Computed values

r2SCAN meta-GGA predicts that zincblende BeS has a density of 2.36 g/cm³ and a cohesive energy of 4.60 eV/atom. Experimentally, BeS (F-43m) has a density of 2.36 g/cm³ (cubic, 298 K) and a cohesive energy of 199.7 kcal/mol, or 4.33 eV per atom. r2SCAN meta-GGA predicts that K3Ir2H9 (space group P6_3/mmc) has an energy to give off H2 of 0.65 eV per molecule and a mass that the first step gives off as H2 of 0.59 %. r2SCAN meta-GGA gives NaGaZrO4 (space group Pmc2_1) a shear modulus of 68 GPa and a Young's modulus of 172 GPa. DD-r2SCANH with spin-orbit coupling gives Ca5Ga6O14 (space group Cmc2_1) an excess of the least direct gap over the band gap by DD-r2SCANH of 0.00 eV. derived from a Pourbaix diagram (r2SCAN, with tabulated energies of ions and oxides) gives Ti4CN3 (space group R-3m) a largest driving force per N atom to decompose in water at pH 1 from −0.5 to 0 V of 3.472 eV. r2SCAN meta-GGA predicts that B20 RuGe has a bulk modulus of 187 GPa. r2SCAN+rVV10 predicts that BaZr(BO3)2 (space group R-3) has a net moment of 0.0 μB per atom. r2SCAN meta-GGA gives B2 TaRu (space group Pm-3m) a density of 14.84 g/cm³, a cohesive energy of 7.46 eV/atom and a states at Fermi level of 0.993 per eV per atom. When TaRu (L1_0, P4/mmm) is measured, the density is 14.83 g/cm³. r2SCAN meta-GGA predicts that cubic PbTiO3 (space group Pm-3m) has a volume of 12 Å³ per atom. When PbTiO3 (P4mm) is measured, the volume is 12.63 Å³/atom (diffraction). r2SCAN+rVV10 predicts that the (310) facet of K2Pb2O3 (space group I2_13) has a surface energy of 0.6 J/m². r2SCAN meta-GGA gives the (101) facet of tetragonal perovskite PbVO3 (remark: may be polar) a surface energy of 0.7 J/m². r2SCAN+rVV10 predicts that Na2LiP3O9·4H2O (space group P-1) has a volume of 10 Å³ per atom. As measured, it has a volume of 10.72 Å³/atom (diffraction). HSE06 hybrid DFT gives Al(SeH)Se (space group Pca21) a theoretical least direct gap of 3.54 eV. r2SCAN (on a learned potential's structures, which DFT didn't relax again where its forces were small, with any size correction from that potential's own relaxations) gives Cs2BeO2 (space group P2_1/c) (ion: Cs, by: vacancy, directions: 1) a migration barrier for Cs by vacancies along the easiest path of 0.19 eV. r2SCAN+rVV10 gives Ag2BeSiTe4 (space group I-4) a theoretical band gap of 1.2 eV. r2SCAN meta-GGA gives the (013) facet of GaPSe2S2 (space group P222) (remark: may be polar) a surface energy of 0.2 J/m².